Computed values

GaNO2Zn2 in Cmc2_1; hybrid DFT (HSE06); theoretical band gap 2.39 eV
BaV2O6 in C222; hybrid DFT (HSE06); theoretical smallest direct gap 4.40 eV; theoretical band-gap energy (incl. SOC) 4.34 eV
AuCu3In4Te8 in P1; HSE06 with spin-orbit coupling where it matters, averaged at 300 K, over all directions; direction-averaged hole mass from HSE06 0.42 m₀
Al3LaPd2 in P6/mmm; DFT (r2SCAN); density 6.44 g/cm³; formation energy with respect to competing phases -41 meV per atom; cohesive energy E_c 4.70 eV/atom; density of states at the Fermi level 0.42 per eV per atom
Fe8Al3 in R-3m; DFT-PBEsol; bulk modulus 181 GPa
Ba3IrNiO9Ru in P-3m1; DFT (r2SCAN); net magnetic moment μ 0.07 Bohr magnetons per atom
GeRb2Se3 in C2/m; r2SCAN+rVV10; E_f -1.03 eV/atom
ScInSe2 in R-3m; DFT (r2SCAN); G-modulus 27 GPa; tensile modulus 67 GPa
NiAs-type PV in P6_3/mmc, face: (0 0 1); DFT-PBEsol; weighted surface energy of the Wulff shape 2.09 J m-2; fraction of the Wulff shape covered by the predominant {hkl} family 47 %; flatness of the equilibrium crystal habit 1; Wulff shape elongation 1.31; sphericity Ψ of the equilibrium particle shape 0.93; ΔE_f (5 nm particle) -0.709 eV/atom
Si4Ti5 in P4_12_12, (101) facet; DFT-PBEsol; surface energy σ 2.24 J m-2
Cu; r2SCAN+rVV10; E_f 0.00 eV/atom
BaCsI3 in Pnma, (001) facet; r2SCAN+rVV10; surface energy σ 0.21 J m-2
LaB3O6 in C2/c; DFT (r2SCAN); atomic volume 10.6 Å³/atom; vs experiment: volume = 10.53 Å³/atom (diffraction)
Nb3GaC2 in P63/mmc, (10-11) surface; DFT (r2SCAN); surface energy σ 2.24 J m-2
GePtSe in Pca2_1; DFT (r2SCAN); G-modulus 77 GPa; tensile modulus 194 GPa
S4Te2Zr3 in P-3m1; r2SCAN+rVV10; net magnetic moment μ 0.00 Bohr magnetons per atom